Simulation summary

PBEsol predicts that ordered W0.5Mo0.5O3 [P42_12] has a m_e* of 0.20 m0.
PBE gives CuPtSb [F-43m] (remark: without LO-TO splitting) a highest phonon wavenumber at q = 0 (without LO–TO splitting) of 165 cm^-1.
PBEsol+U predicts that CoAl2O4 [Fd-3m] (remark: not the ground state) has a net magnetization of 0.4 μB per atom.
PBE+U predicts that Li3Ni4SnO8 [P-1] has a cell volume per atom of 10 Å^3/atom.
SevenNet-0 (machine-learned potential) predicts that molybdenum [Fm-3m] has a cell volume per atom of 16 Å^3/atom. In experiments on Mo (Im-3m), the volume is 15.57 Å³/atom (diffraction).
PBEsol predicts that Hf3NbO8 [Pm-3m] has a cell volume per atom of 11 Å^3/atom.
PBEsol gives Pd2Ni2GeSi3 [Pm] ((001) biaxial strain, ε = +3%) an a-axis lattice constant of 5.563 Å, a b-axis lattice constant of 3.523 Å, a length of lattice vector c of 5.683 Å, a volumetric mass density of 7.262 g cm⁻³, an average nearest-neighbour interatomic distance of 2.361 Å and a shortest Pd–neighbor distance in the first coordination shell of 2.344 Å.
r²SCAN gives GeSi2N4 [Pm] a computed minimum direct band gap of 4.210 eV.
PBE0 predicts that YLuCl6 [C2] (-1% uniaxial strain along [100]) has a computed band gap E_g of 6.8 eV.
PBEsol gives ordered MnSe0.5Te0.5 [R3m] (FM) an a-axis lattice constant of 4.224 Å, a length of lattice vector c of 20.98 Å, a volumetric mass density of 4.862 g cm⁻³ and an average nearest-neighbour interatomic distance of 2.547 Å.
optB88-vdW predicts that SnReS4 [P-6m2] (uniaxial strain ε = -1.5% along [1-100]) has a DOS within ~0.2 eV of E_F of 0.367 states/eV per atom.
LDA predicts that Ge3Si3N8 [Pm] has a computed minimum direct band gap of 3.483 eV.
WC predicts that DyAl2 [Fd-3m] has a computed band gap E_g of 0.0 eV.
revPBE gives TiNbGe2Si2 [C2] ((100) biaxial strain, ε = +0.8%) a computed band gap E_g of 0.0 eV.
HSE06 predicts that LaSiGeTaO8 [I-4m2] has a computed band gap E_g of 4.6 eV.
PBEsol gives Pb7S4Se3 [R-3m] (-2% uniaxial strain along [11-20]) an energy relative to the unstrained structure of 2.080 meV per atom and an axial stress under uniaxial loading (tensile positive) of -1.224 GPa.